First-principles data

Compound & Space group & Case & Functional & Remark & Result & measured \\
\hline
elpasolite dipotassium sodium hexafluoroaluminate & - & - & GGA-PBEsol & doubtful & hole conductivity effective mass (directional harmonic mean) 3.548 mₑ & - \\
GaAl$_2$N$_3$ & P3m1, trigonal & uniaxially strained by +3% along [0001] & GGA-PBE & - & calculated E$_g$ (direct) 2.452 eV & GaAl2N3 (alloy, P63mc): band gap 4.87 eV (film, optical transmittance and reflectance) \\
HfTiV$_2$O$_8$ & Cmm2, orthorhombic & -1% (010) biaxial strain & GGA-PBEsol & - & electronic DOS in a window of about ±0.4 eV centered on the Fermi energy 0.365 states/eV per atom; DOS spin polarization near E$_F$ 87.91 %; maximum spin magnetic moment on a single atom 0.987 μ_B; strain energy E$_s$ 4.443 meV per atom; half-trace of the in-plane stress tensor (compression negative) -6.496 GPa & - \\
In4Ga2NSb5 & P3m1 & - & GGA-PBEsol & - & E$_{form}$ 0.09 eV atom⁻¹ & - \\
rock-salt zinc oxide & Fm$\bar{3}$m, cubic & - & SCAN & - & calculated band gap 1.35 eV & ZnO (P63mc): band gap 3.37 eV (300 K) \\
CsGeClI$_2$ & Pmmm, orthorhombic & - & GGA-PBEsol & - & hole conductivity effective mass (directional harmonic mean) 0.335 mₑ; VRH shear modulus G 11.54 GPa; isotropic Young's modulus in the Voigt–Reuss–Hill (VRH) scheme 29.44 GPa; Poisson's ratio (Hill) 0.276; longitudinal wave velocity of the polycrystalline aggregate 2.864 km s⁻¹ & - \\
Al$_8$Te$_2$Se$_5$S & Pm, monoclinic & - & PBE+D3(BJ) & doubtful & average electron effective mass 0.48 mₑ & - \\
Na$_2$TaNbO$_6$ & R3, rhombohedral & -1.5% (0001) biaxial strain & SevenNet-0+D3(BJ) (machine-learned potential) & - & strain energy E$_s$ 4.007 meV per atom; half-trace of the in-plane stress tensor (compression negative) -3.546 GPa & - \\